Compound, Space group, Theory, Average volume per atom [Å³/atom], experiment
cubic CrCo₂₀Sn₂B₆, No. 225, r2SCAN meta-GGA, 10.0, -
hexagonal Sc₂Zr₃Pt₃, No. 193, GGA-PBEsol, 19.0, -
trigonal Pb₄La₄Ti₇O₂₄, No. 147, r²SCANh, 12.2, -
orthorhombic RhTe₂, No. 58, r²SCAN+rVV10, 23.8, RhTe2 (Pa-3): volume 22.27 Å³/atom (diffraction)
monoclinic Ti₃GeO₈, No. 3, HSE06 hybrid DFT, 9.8, -
monoclinic MgInGaTe₂Se₂, No. 5, r2SCAN meta-GGA, 30.6, -
tetragonal Th₂NiC₂, No. 139, r2SCAN meta-GGA, 17.5, -
rhombohedral KNaScInO₄, No. 160, r2SCAN meta-GGA, 13.0, -